DFT results

compound & symmetry & case & functional & result & expt. \\
\hline
rhombohedral Ge13Si & R3m & - & r2SCAN meta-GGA & cell volume per atom 23 Å3/atom & - \\
cubic PbHfO3 & Pm-3m & at 5 GPa & GGA-PBEsol & cell volume per atom 14 Å3/atom & PbHfO3 (Pbam) at ambient pressure: volume = 14.10 Å³/atom (100 K, diffraction) \\
AlTaO4 & C2/m & -1% uniaxial strain along [010] & GGA-PBE & directional harmonic mean hole mass ⟨1/mh*⟩⁻¹ 2.801 mₑ; strain energy per atom 1.143 meV/atom; uniaxial stress (tension positive) -2.830 GPa & - \\
monoclinic GeSi3O8 & C2 & -0.8% biaxial strain in the (001) plane & DFT-LDA & calculated VBM–CBM gap 4.8 eV & - \\